Task: estimate the PBEsol+DMFT result for Ge3P4RuSn (space group P1, triclinic).
Answer: computed bandgap 0.9 eV

Q: What does HSE06 hybrid DFT give for the point defect Co_As in AsS2Sb2 (space group C2/m, monoclinic) (1 in 6)?
A: The computed widest gap in the density of states around E_F is 0.571 eV and the computed energy separation between the highest filled and lowest empty states is 0.571 eV.

Task: estimate the DD-r2SCANH result for Ba2O3Zn (space group C2/c, monoclinic).
Answer: computed widest gap in the density of states around E_F 5.527 eV and computed energy separation between the highest filled and lowest empty states 5.527 eV

Task: estimate the MACE-MPA-0 (machine-learned potential) result for the point defect Ag_Sb in famatinite Cu3S4Sb (space group I-42m, tetragonal) (1 in 4).
Answer: substitution energy 1.0 eV

Task: estimate the r2SCAN meta-GGA result for MnPdNi4 (space group P4mm).
Answer: polycrystalline transverse sound velocity 2.819 km/s and elastic Debye temperature θ_D 411.5 K

Q: What does vdW-DF-cx give for the (110) surface of In2V2O7 (space group C2/m) (10.3 Å film)?
A: The max. atomic spin moment m_s is 0.000 Bohr magnetons.

Task: estimate the DFT (PBEsol) result for a (0 1 0)-oriented CuF4Pb surface (space group C2/m, monoclinic) (11.5 Å film).
Answer: EA 6.9 eV

Task: estimate the HSE06 hybrid DFT result for Fe2Pd3Ni7 (space group Cmmm) (remark: doubtful: it includes the strain energy of another functional's geometry).
Answer: ΔE_mix vs. Cmmm Fe5Ni7 and Cmmm Pd5Ni7 -62.57 meV per atom

Q: What does r2SCAN meta-GGA give for Ag4S3Sr2Te (space group Amm2, orthorhombic)?
A: The formation enthalpy is -0.9 eV per atom.

Task: estimate the r2SCAN meta-GGA result for a (10-10)-oriented GeHfNi surface (space group P63mc, hexagonal) (7.0 Å film).
Answer: average nearest-neighbor distance 2.478 Å, geometric slab thickness excluding atomic radii 5.874 Å and smallest interatomic separation 2.383 Å

Task: estimate the r2SCAN meta-GGA result for BaCu2Sb2 (space group P4/nmm, tetragonal).
Answer: average volume per atom 24 Å³/atom

Task: estimate the HISS result for CCl7NSc5 (space group P-1, triclinic) (far pair).
Answer: density of electronic states g(E) within roughly 0.4 eV on either side of the Fermi level 0.168 states/eV per atom

Task: estimate the r2SCAN meta-GGA result for the neutral point defect V_Sb in filled skutterudite Co4Sb12Sn (34-atom cell, from the pure elements) (remark: doubtful).
Answer: defect formation enthalpy ΔH_f -1.3 eV

Task: estimate the DFT (PBEsol) result for a (1 1 0)-oriented Cu2LiSi surface (space group Fm-3m, cubic) (4.0 Å film) (remark: doubtful).
Answer: density of electronic states g(E) within roughly 0.2 eV on either side of the Fermi level 0.277 states/eV per atom

Task: estimate the r2SCAN meta-GGA result for the point defect Al_Ni in F2Ni (space group Cmmm, orthorhombic) (1 in 8) (remark: doubtful: the moment doesn't fit the electron count, so bands are partly filled on this k-mesh).
Answer: net spin magnetic moment per cell 1.766 Bohr magnetons and max. atomic spin moment m_s 1.730 Bohr magnetons

Q: What does HSE06 hybrid DFT give for HAlSO5 (space group C2/c)?
A: The computed widest gap in the density of states around E_F is 7.929 eV and the computed energy separation between the highest filled and lowest empty states is 7.929 eV.

Task: estimate the HISS result for the neutral point defect V_S (site 1 of 2) in Cd3S2Te (space group P3m1, trigonal) (24-atom cell).
Answer: computed widest gap in the density of states around E_F 1.122 eV and computed energy separation between the highest filled and lowest empty states 1.122 eV

Task: estimate the DFT (PBEsol) result for D019 Fe3Ga.
Answer: density of electronic states g(E) within roughly 0.4 eV on either side of the Fermi level 0.831 states/eV per atom, spin polarization P close to the Fermi level -1.26 % and max. atomic spin moment m_s 2.171 Bohr magnetons
Measurements on Fe3Ga (Fm-3m) find an ordered moment of 1.7 μB (for Fe).

Task: estimate the r2SCAN meta-GGA result for the neutral point defect V_In in BIn3N4 (space group P-43m, cubic) (64-atom cell).
Answer: mean outward relaxation of the nearest neighbours around the defect 0.116 Å and maximum change in position of a host atom 0.142 Å

Task: estimate the r2SCAN meta-GGA result for the point defect Cl_Se in Cd2HgS2Se (space group Imm2, orthorhombic) (1 in 5).
Answer: cell length a 4.225 Å, lattice constant b 4.257 Å, unit-cell edge length c 18.08 Å, average distance from the impurity site to the 4 nearest atoms 2.891 Å and change in cell volume per atom 1.469 %

Q: What does DD-RSH-CAM give for the point defect Bi_Se in KLi2SbSe4 (space group I-42m, tetragonal) (1 in 16)?
A: The max. atomic spin moment m_s is 0.285 Bohr magnetons.

Q: What does BEEF-vdW give for the point defect Fe_Rh in CuRhV6 (space group Pm-3, cubic) (1 in 4) (remark: doubtful: it includes the strain energy of another functional's geometry)?
A: The substitution energy is 0.6 eV.

Q: What does r2SCAN meta-GGA give for C substituting for N in Ti4BN2 (space group Cmcm) (1 in 12)?
A: The cell length a is 3.047 Å, the lattice constant b is 9.906 Å, the unit-cell edge length c is 10.23 Å, the average distance from the impurity site to the 6 nearest atoms is 2.102 Å and the change in cell volume per atom is 0.456 %.

Q: What does HSE12 give for a (1 0 0)-oriented Sc2Se surface (space group Pnma, orthorhombic) (7.2 Å film) (remark: doubtful: it includes the strain energy of another functional's geometry)?
A: The surface formation energy is 0.8 J/m^2.

Q: What does N12 give for Ca2In4O9Sr (space group R32, rhombohedral) (remark: doubtful: the cell and its end members may not have kept one structure)?
A: The ΔE_mix vs. R32 Sr3In4O9 and R32 Ca3In4O9 is -1.469 meV per atom.

Task: estimate the DFT (PBEsol) result for a film with its surfaces parallel to the (110) planes of IrNbTiV (about 13 Å thick).
Answer: cell length a 4.357 Å, lattice constant b 6.161 Å, average nearest-neighbor distance 2.590 Å and out-of-plane distance between the outermost atoms 11.12 Å

Q: What does vdW-DF-cx give for the point defect Ta_W in CaN4Sr2W (space group Pmn21, orthorhombic) (1 in 4) (remark: doubtful: it includes the strain energy of another functional's geometry)?
A: The substitution energy is 0.5 eV.

Task: estimate the HSE06 hybrid DFT result for a film with its surfaces parallel to the (010) planes of Ni2PPd (about 8 Å thick (on the ordered crystal's own axes), with Li for the outermost Pd).
Answer: computed bandgap 0.0 eV

Q: What does HSE06 hybrid DFT give for a (1 0 0)-oriented NiScSn surface (space group Pnma, orthorhombic) (9.9 Å film)?
A: The computed bandgap is 0.0 eV.

Q: What does PET-OMat-S (machine-learned potential) give for a neutral Ta-on-Pt antisite (site 1 of 2) in TaMoCo4Pt2 (space group Amm2) (32-atom cell, from the pure elements)?
A: The defect formation enthalpy ΔH_f is 1.5 eV.

Q: What does r2SCAN+SOC give for IrMgSc2 (space group P4/mmm, tetragonal) (remark: doubtful)?
A: The average v_F is 4.263 10⁵ m/s.

Task: estimate the DFT (PBEsol) result for a (0 1 0)-oriented CuLaNiY surface (space group Amm2, orthorhombic) (11.3 Å film).
Answer: density of electronic states g(E) within roughly 0.2 eV on either side of the Fermi level 0.857 states/eV per atom